Computed values

With HSE06 without spin-orbit coupling, over all directions, we obtain for AlB₂BiO₆ (R3̄) (carriers: electrons) a mean electron mass of 1.89 electron masses.
With r²SCAN+rVV10, without spin-orbit coupling, over all directions, we obtain for AuAsS (Pca21) a mean electron mass of 0.40 electron masses.
Calculations on HfN₂Zn (P3m1) with HSE06 with spin-orbit coupling where it matters, over all directions yield a mean electron mass of 0.88 electron masses.
Calculations on Ga₄Sb₄TeZn (R3m) (carriers: electrons) with HSE06 with spin-orbit coupling where it matters, over all directions yield a mean electron mass of 0.12 electron masses.
With r²SCAN, without spin-orbit coupling, over all directions, we obtain for chalcopyrite As₂MgSn (I4̄2d) a mean electron mass of 0.10 electron masses.
With r2SCAN, we obtain for BeP2N4 (Fd-3m) a mean electron mass of 0.48 electron masses.
With HSE06 with spin-orbit coupling where it matters, over all directions, we obtain for Ag₂MgS₄Si (I4̄2m) a mean electron mass of 0.26 electron masses.
Calculations on MoN₄Sc₃ (P2/c) with HSE06 with spin-orbit coupling where it matters, over all directions (remark: without spin-orbit coupling) yield a mean electron mass of 0.81 electron masses.
Calculations on AgInTe₄Zn₂ (I4̄2m) with r²SCAN, without spin-orbit coupling, over all directions yield a mean electron mass of 0.10 electron masses.
Calculations on chalcopyrite As₂MgSi (I4̄2d) with HSE06 with spin-orbit coupling where it matters, over all directions yield a mean electron mass of 0.35 electron masses.
With r²SCAN, without spin-orbit coupling, over all directions, we obtain for half-Heusler ZrNiSn (F-43m) a mean electron mass of 0.60 electron masses. Measurements on ZrNiSn (F-43m) find an electron mass of 2.9 mₑ (a density-of-states mass, with all three valleys, at 17 K, by angle-resolved photoemission, on a single crystal doped with antimony).
With r²SCAN, without spin-orbit coupling, over all directions, we obtain for BaN₃W (P2₁/c) a mean electron mass of 0.97 electron masses.
With HSE06 with spin-orbit coupling where it matters, over all directions, we obtain for AgAl₃As₂Te₂ (P4̄m2) a mean electron mass of 0.42 electron masses.
With HSE06 with spin-orbit coupling where it matters, we obtain for BiSbTe2S (R3m) a mean electron mass of 0.19 electron masses.
Calculations on BaCd₂O₃ (Imm2) (carriers: electrons) with HSE06 with spin-orbit coupling where it matters, over all directions yield a mean electron mass of 0.29 electron masses.
With r²SCAN, without spin-orbit coupling, over all directions, we obtain for O₃SiSr (Pm3̄m) a mean electron mass of 0.34 electron masses.
With r²SCAN, without spin-orbit coupling, over all directions, we obtain for AlPRb (C2/m) a mean electron mass of 0.53 electron masses.
Calculations on ε-Lu₂S₃ with r²SCAN, without spin-orbit coupling, over all directions yield a mean electron mass of 0.99 electron masses.
Calculations on MgO with r²SCAN, without spin-orbit coupling, over all directions yield a mean electron mass of 0.37 electron masses.
With r²SCAN+rVV10, without spin-orbit coupling, over all directions, we obtain for Li₂Se₄SiZn (I4̄2m) a mean electron mass of 0.23 electron masses.
With r²SCAN, without spin-orbit coupling, over all directions, we obtain for GeO₈Sn₃ (P3₂21) a mean electron mass of 0.37 electron masses.
With HSE06 with spin-orbit coupling where it matters, over all directions, we obtain for Ba₂InSe₅Sm (Cmc2₁) (remark: without spin-orbit coupling) a mean electron mass of 0.26 electron masses.
With HSE06 with spin-orbit coupling where it matters, over all directions, we obtain for CuLaOTe (P4/nmm) a mean electron mass of 0.40 electron masses.
Calculations on Ga₄Sb₂SnTe (I4̄2m) with HSE06 with spin-orbit coupling where it matters, over all directions yield a mean electron mass of 0.04 electron masses.
With HSE06 with spin-orbit coupling where it matters, over all directions, we obtain for AgBaTe₃Y (Cmcm) a mean electron mass of 0.54 electron masses.
Calculations on AuGaS₃Zn (Cm) with HSE06 with spin-orbit coupling where it matters, over all directions yield a mean electron mass of 0.18 electron masses.
With r²SCAN, over all directions, we obtain for Ga₂Se₅ (C2/c) a mean electron mass of 0.73 electron masses.
With r2SCAN, we obtain for CuAu-ordered AlAs₂In a mean electron mass of 0.09 electron masses.
With HSE06 with spin-orbit coupling where it matters, over all directions, we obtain for 2H-Se₂W (P6₃/mmc) a mean electron mass of 0.50 electron masses.
Calculations on CdIn₄P₄S (R3m) with r²SCAN+rVV10, without spin-orbit coupling, over all directions yield a mean electron mass of 0.10 electron masses.
With r²SCAN, without spin-orbit coupling, over all directions, we obtain for MgTe (F4̄3m) a mean electron mass of 0.21 electron masses.
Calculations on NaSCN (Pnma) with r²SCAN, without spin-orbit coupling, over all directions yield a mean electron mass of 1.46 electron masses.